Computed values

Crystal & Space group & Case & Method & Result & experiment \\
\hline
Ta2Sn2O7 & #227 & structure from r2SCAN relaxation & QSGW & calculated E_gap 3.2 eV & - \\
triiron aluminide (Fe3Al) & #225 & - & revPBE & mean atomic volume 12 Å³/atom & - \\
Th3Si2 & #127 & - & optB86b-vdW & lattice parameter a 7.819 angstrom; c-axis length 4.136 angstrom & a = 7.835, c = 4.154 Å (diffraction) \\
europium hexaboride (EuB6) & #221 & - & r2SCANh & site-resolved spin magnetic moment of Eu 6.83 μ_B & - \\
zirconium silicon sulfide (ZrSiS) & #129 & - & r2SCAN+D4 & longitudinal sound velocity 7.34 km s⁻¹; transverse sound velocity 4.43 km s⁻¹; θ_Debye 565 K & - \\
yellow-phase cesium tin triiodide & #62 & - & r2SCAN & ΔHf -1.1 eV per atom & - \\
chalcopyrite silver gallium diselenide & - & - & r2SCAN+rVV10 & rigidity modulus μ of the isotropic aggregate 14.9 GPa; E_iso 41.3 GPa; orientation-averaged Poisson's ratio 0.386; elastic constant C11 78.9 GPa; elastic constant C12 52.4 GPa; elastic constant C13 53.0 GPa & C11 80.1 GPa (inelastic neutron scattering), C12 51.6 GPa (inelastic neutron scattering), C13 52.6 GPa (inelastic neutron scattering) \\
hexagonal cupric sulfide & - & - & r2SCANh & magnetic moment 0.0 μB/atom & - \\